Simulation summary

| Compound | Symmetry | System | Theory | Remark | Result | experiment |
|---|---|---|---|---|---|---|
| In2 Se1 Sn1 | I-42d, tetragonal | - | r2SCAN+rVV10 | - | density 5.45 g/cm³; energy above competing phases 54 meV/atom; cohesive energy 3.15 eV/atom; states at Fermi level 0.00 per eV per atom | - |
| ordered Hf0.5Ti0.5N | R-3m, rhombohedral | - | r2SCAN+DMFT at 600 K | - | magnetic ions' share of the states at the poorer edge of the gap by DMFT, taken as 0 if there is no gap or a wide band sets it 0.00 % | - |
| Li1 Mg1 O4 Sb1 | Imma, orthorhombic | - | the RPA on formation and cohesion (on r2SCAN's orbitals) | - | cohesive energy by the RPA 4.41 eV per atom; formation energy by the RPA -2.21 eV per atom | - |
| Li1 Ni1 O2 | C2/m, monoclinic | - | DFT-r2SCAN | - | density 4.89 g/cm³; energy above competing phases 18 meV/atom; cohesive energy 4.52 eV/atom; states at Fermi level 0.14 per eV per atom | Li1 Ni1 O2 (R-3m): density 4.8 g/cm³ |
| ordered PbZr0.2Ti0.8O3 | Cmm2, orthorhombic | - | DFT-HSE06 | - | theoretical band gap 3.15 eV | - |
| La2ZnGa3 | Fmmm | (110) surface | DFT-r2SCAN | - | work function 3.22 eV | - |
| Ba1 Fe2 O14 P4 | P-1, triclinic | - | r2SCAN+U | - | bulk modulus 57 GPa | - |
| ordered Cd0.5Zn0.5Te0.25Se0.75 | C2, monoclinic | - | r2SCAN+rVV10 | - | shear modulus 20 GPa; Young's modulus 54 GPa | - |
| Li8 O6 Pt1 | R-3, rhombohedral | - | DFT-HSE06 | - | theoretical least direct gap 4.02 eV; theoretical band gap with spin-orbit coupling 4.01 eV | - |
| B2 S6 Sr3 | C2/c, monoclinic | - | diffusion Monte Carlo on cohesion (with LDA's fixed nodes) | - | cohesive energy by diffusion Monte Carlo 4.80 eV per atom | - |
| Ba1 Be2 O7 Si2(010) | Pmn21, orthorhombic | - | DFT-r2SCAN | - | surface energy 0.89 J/m² | - |
| P4Se5 | Pna21 | - | r2SCAN+D4 | - | volume 28.9 Å³ per atom | volume 26.48 Å³/atom (diffraction) |
| B2 O6 Sr1 Zr1 | R-3, rhombohedral | compare: mixture | BEEF-vdW | - | formation energy in BEEF-vdW -2.971 eV per atom; spread of the formation energy over BEEF-vdW's ensemble 0.268 eV per atom; spread of the energy above the mixture of its competing phases 32 meV per atom; share of the ensemble in which it lies below the mixture of its competing phases 92 % | - |
| Cu1 Ga2 Sc3 | P-3m1, trigonal | - | DFT-r2SCAN | - | density 5.15 g/cm³; energy above competing phases 32 meV/atom; cohesive energy 4.15 eV/atom; states at Fermi level 0.56 per eV per atom | - |
| Ni5 O6 | C2/m, monoclinic | - | r2SCANh | - | formation energy -1.32 eV per atom | - |
| Ba3 C2 F5 La1 N4 | Cm, monoclinic | - | DFT-HSE06 | - | theoretical band gap 5.11 eV | - |
| Co3 In2 O8 | C2/m, monoclinic | - | DFT-r2SCAN | - | volume 10.4 Å³ per atom | - |
| Fe2 Ni1 Si1 | F-43m, cubic | - | DFT-r2SCAN | - | net magnetic moment 1.36 μB per atom | saturation moment per atom 1.025 μB (inverse Heusler, Hg2CuTi type, SQUID magnetometry) |
| Fe2 Ge4 Ho3 | C2/m, monoclinic | - | PBEsol+DMFT at 600 K with a fixed double counting, paramagnetic | 4f levels left out; 4f moments left out | paramagnet's gap by DMFT 0.0 eV; mass enhancement by DMFT 1.60; electronic heat capacity coefficient γ by DMFT, per formula unit 23.4 mJ/(mol K²); largest instantaneous local moment along one axis by DMFT 1.96 μB; paramagnet's largest lasting local moment along one axis by DMFT 0.80 μB | - |
| Ac2 Br1 Ir1 | R-3m, rhombohedral | - | DFT-r2SCAN | - | shear modulus 20 GPa; Young's modulus 53 GPa | - |
| chalcopyrite AgGaTe2 | - | - | DFT-PBEsol | - | net magnetic moment 0.00 μB per atom | - |
| As1 Na1 Te2 | C2/c, monoclinic | - | diffusion Monte Carlo on cohesion (with LDA's fixed nodes) | - | cohesive energy by diffusion Monte Carlo 2.59 eV per atom | - |
| Sc5Se2 | C2/c | - | DFT-r2SCAN | - | density 4.12 g/cm³; energy above competing phases 78 meV/atom; cohesive energy 4.57 eV/atom; states at Fermi level 0.94 per eV per atom | - |
| SrMn2F6 | Pbcn | - | r2SCAN+U | - | density 4.06 g/cm³; energy above competing phases 12 meV/atom | - |
| Al1 F6 Na3 | Immm, orthorhombic | - | DFT-HSE06 | - | theoretical least direct gap 8.32 eV | - |
| Ca1 Ge1 Li2 O4 | I-42m, tetragonal | - | AFQMC on cohesion (with the RPA's size correction) | - | cohesive energy by AFQMC 5.01 eV per atom; share of the cohesive energy that comes from correlation 35 % | - |
| La1 Pt2 Si2 | P4/nmm, tetragonal | - | ab initio molecular dynamics (r2SCAN, at a learned potential's melting point) | with its light atoms made heavier | mean diffusion coefficient of the melt's atoms at the calculated melting point, by ab initio dynamics 2.4 10⁻⁵ cm²/s | - |
| In1 Pd4 Si1(210) | Pnma, orthorhombic | - | DFT-r2SCAN | - | work function 4.72 eV | - |
| Ca1 F6 Ge1 | R-3, rhombohedral | - | AFQMC on cohesion (with the RPA's size correction) | - | cohesive energy by AFQMC 4.629 eV per atom; share of the cohesive energy that comes from correlation 27 % | - |
| inverse spinel NiFe2O4 | Imma, orthorhombic | - | r2SCAN+U | - | largest atomic moment 3.96 μB; magnetisation 0.32 T | NiFe2O4 (inverse spinel, Fd-3m): ordered moment 4.73 μB (for Fe, octahedral B site, neutron diffraction); NiFe2O4 (spinel, Fd-3m): saturation magnetisation 0.339 T (298 K) |
| Mo3 Si4(110) | I4/mmm, tetragonal | - | DFT-r2SCAN | - | work function 4.33 eV | - |
| ordered CdTe0.25Se0.75 | Pmm2, orthorhombic | - | derived from r2SCAN+rVV10 and from the RPA on formation and cohesion (on r2SCAN's orbitals) | - | heat of formation per volume by the RPA 3.63 kJ/cm³ | - |